Computed values

At the PBEsol level, In2GaP3 (space group I-4m2) (under -1% of biaxial strain in the (001) plane (on the ordered crystal's own axes)) shows a calculated widest band gap in the vicinity of the Fermi level of 0.789 eV and a calculated energy gap between occupied and unoccupied states of 0.789 eV.
According to PBEsol, IrLi (space group P-6m2) has a lattice parameter a of 2.639 Å, a c-axis length of 4.396 Å, a mass per unit volume of 12.48 g cm⁻³, a mean NN distance of 2.639 Å and a separation of the closest pair of atoms of 2.639 Å. In experiments on it, a = 2.65, c = 4.399 Å (hexagonal, isostructural to LiRh (P-6m2), powder XRD).
According to LDA, the Ti2Zr (11-20) surface (space group P-6m2) (7.0 Å slab) has a N(E) within ~0.2 eV of E_F of 1.964 states/eV per atom.
According to SevenNet-0 (machine-learned potential), Zn4TeSe3 (space group P-43m) has a cell volume per atom of 25 Å³ per atom.